{"compound": "α-cristobalite silica", "system": "at 6 GPa", "method": "DFT (LDA)", "volume [Å³ per atom]": 11, "experiment": "SiO2 (P41212) at ambient pressure: volume = 14.36 Å³/atom (301 K, diffraction)"}
{"compound": "NbSiC", "space_group": "P4/nmm", "method": "revPBE", "volume [Å³ per atom]": 12}
{"compound": "2H-silicon carbide", "system": "at 20 GPa", "method": "DFT-PBEsol", "volume [Å³ per atom]": 10, "experiment": "SiC (P63mc) at ambient pressure: volume = 10.34 Å³/atom (diffraction)"}
{"compound": "zinc-blende ZnS", "space_group": "F-43m", "system": "+1% uniaxial strain along [110]", "method": "DFT-PBEsol", "volume [Å³ per atom]": 19, "experiment": "unstrained ZnS (F-43m): volume = 19.84 Å³/atom (diffraction)"}